DFT results

r2SCAN meta-GGA gives Sn5Bi in P6/mmm a V/N of 28.8 Å³/atom.
r2SCAN meta-GGA gives Zr6AuGa in Pm-3 a V/N of 20.7 Å³/atom.
r2SCAN meta-GGA gives Ba12Ga6Al in C2/m a V/N of 43.3 Å³/atom.
r2SCAN meta-GGA gives V6WAl2 in P-31m a V/N of 14.1 Å³/atom.
r2SCAN meta-GGA predicts that Hf6RuIr5 in P2/m has a V/N of 17.3 Å³/atom.
r2SCAN+rVV10 gives GdPtBi in F-43m a V/N of 25.2 Å³/atom.
r2SCAN+rVV10 predicts that Ca2Bi10O17 in Cm has a V/N of 17.6 Å³/atom.
r2SCAN+rVV10 predicts that SnGe2Se3 in P2_1/m has a V/N of 25.3 Å³/atom.
r2SCAN meta-GGA predicts that Sr2Pd3Ga4Si in P-4m2 has a V/N of 19.8 Å³/atom.
r2SCAN meta-GGA gives Sr2Au4Ga3Sn in P-4m2 a V/N of 22.3 Å³/atom.
r2SCAN meta-GGA gives Ca2Ag5Zn4 in Immm a V/N of 19.8 Å³/atom.
r2SCAN meta-GGA gives Sr3Ga2ZrO8 in P-3m1 a V/N of 14.4 Å³/atom.
r2SCAN meta-GGA predicts that K4HgNp3O12 in Im-3m has a V/N of 15.6 Å³/atom.
r2SCAN+U predicts that RbK2UBr6 in R3 has a V/N of 41.5 Å³/atom.
r2SCAN meta-GGA gives BaSrHfNbO6 in F-43m a V/N of 13.9 Å³/atom.
r2SCAN+rVV10 gives C15H9F5N2O3 in P-1 a V/N of 10.0 Å³/atom.
r2SCAN meta-GGA gives SrYNi2Ge4 in Amm2 a V/N of 18.6 Å³/atom.
r2SCAN meta-GGA predicts that AgZn7Al12 in R-3 has a V/N of 16.2 Å³/atom.
r2SCAN meta-GGA predicts that Ba7Pd2Ag2 in Imm2 has a V/N of 40.0 Å³/atom.
r2SCAN+rVV10 gives La6Bi3Sb2Te in C2/m a V/N of 35.4 Å³/atom.
r2SCAN meta-GGA gives K3NaSn2O6 in C2/m a V/N of 14.1 Å³/atom.
r2SCAN meta-GGA gives Pt2Au in P-3m1 a V/N of 16.0 Å³/atom.
r2SCAN meta-GGA predicts that UNi2Si2 in I4/mmm has a V/N of 14.9 Å³/atom. As measured, it has a volume of 15.01 Å³/atom (diffraction).
r2SCAN meta-GGA predicts that LaMg3Al8 in P3m1 has a V/N of 19.5 Å³/atom.